Computed values

1. rhombohedral Na4HgAs2 in R-3m: WC bulk modulus B 23 GPa
2. tetragonal Cd2HgTe3 in I-4m2, -2.4% biaxial strain in the (001) plane: r2SCAN energy relative to the unstrained structure 5.521 meV atom⁻¹, average of the two in-plane principal stresses (tension taken as positive) -1.016 GPa
3. WSe2, atomically thin sheet, +1% biaxial strain in its plane: r2SCAN+rVV10 m_h* (harmonic average over directions) 0.405 m_e, energy relative to the unstrained structure 2.946 meV atom⁻¹, avg. in-plane σ_2D (tension > 0) 1.517 N/m
4. Hf2SSe3 in C2: MACE-MPA-0 (machine-learned potential) formation energy per atom -1.1 eV atom⁻¹
5. monoclinic AlGeSiO6 in P2, +0.8% biaxial strain in the (001) plane: PET-OMAD-S (machine-learned potential) volume 16 Å³/atom
6. Hf3MoN4 in Imm2: PBE (remark: doubtful: it includes the strain energy of another functional's geometry) formation energy per atom -1.5 eV atom⁻¹
7. cubic Pb2ZrNbO6 in Fm-3m: PBE density of electronic states g(E) within roughly 0.2 eV on either side of the Fermi level 0.378 states/eV per atom
8. InGaAlP3 in Cm, -4.5% uniaxial strain along [010], other dimensions held: GFN1-xTB (tight binding) energy relative to the unstrained structure 19.51 meV atom⁻¹, uniaxial stress (tension positive) -6.271 GPa
9. orthorhombic tridymite (SiO2) in C2221: HSE06@PBE calculated E_g (direct) 7.449 eV; vs measured: SiO2 (P42/mnm): optical gap 8.75 eV (single crystal, 290 K, optical absorption threshold)
10. trigonal CsFeMo2O8 in P-3m1: r2SCAN net spin moment 0.4 Bohr magnetons per atom
11. rhombohedral TlSbS2 in R-3m: PBEsol calculated VBM–CBM gap 0.0 eV; vs measured: TlSbS2 (P-1): band gap 1.56 eV (300 K, indirect, reflectivity)
12. rhombohedral ZrW3C4 in R-3m: PBEsol lowest optical-branch frequency at the BZ center (negative for an imaginary mode) -46.11 cm^-1
13. cubic PbHfMoO6 in F-43m, on the lattice of BaHfMoO6: PBE calculated VBM–CBM gap 1.3 eV
14. orthorhombic FeCoNi2 in Pmm2: MACE-MPA-0 (machine-learned potential) lowest optical-branch frequency at the BZ center (negative for an imaginary mode) 108.0 cm^-1
15. VNbO4 in Pmmm, +0.5% biaxial strain in the (001) plane: SevenNet-l3i5 (machine-learned potential) energy relative to the unstrained structure 0.732 meV atom⁻¹, average of the two in-plane principal stresses (tension taken as positive) 2.001 GPa
16. HgSO4 in F-43m: HSE06@PBE calculated VBM–CBM gap 3.6 eV; vs measured: HgSO4 (Pmn21): band gap 4.13 eV (298 K, UV-Vis-NIR transmittance)
17. monoclinic Si2GeO6 in C2, -0.5% uniaxial strain along [010]: PBE maximum distance from Ge to its first-shell neighbors 1.747 Å
18. anatase-type ZrO2 in I41/amd: HSE06@PBE calculated E_g (direct) 6.061 eV; vs measured: ZrO2 (monoclinic, P21/c): smallest direct gap 5.3 eV (electron energy loss spectroscopy)
19. CsAgO in I4/mmm: PBEsol cell parameter a 10.12 Å, c 6.120 Å, density ρ 5.444 g/cc, average nearest-neighbor distance 2.335 Å, shortest Cs–X distance (X in the first shell) 2.934 Å, maximum distance from Cs to its first-shell neighbors 3.068 Å; vs measured: a = 10.243, c = 6.168 Å (diffraction); CsAgO (KAgO type, I-4): density 5.1 g/cm³ (directly measured density)
20. tetragonal Na4Ag4Se2TeS in I4mm, +1.6% uniaxial strain along [100], other dimensions held: LDA average nearest-neighbor distance 2.775 Å, shortest Ag–X distance (X in the first shell) 2.649 Å, maximum distance from Ag to its first-shell neighbors 3.278 Å
21. monoclinic AlGaHfMoO8 in Cm, +2.4% biaxial strain in the (010) plane: PET-MAD-S 1.6 (machine-learned potential) volume 13 Å³/atom
22. monoclinic Pd3PtNi8 in C2/m: r2SCAN net spin moment 0.7 Bohr magnetons per atom
23. rhombohedral K4ZnP2 in R-3m: PBE electron effective mass 0.27 m_e
24. hexagonal Ba2CuSe3 in P-6: PET-OMat-S (machine-learned potential) volume 40 Å³/atom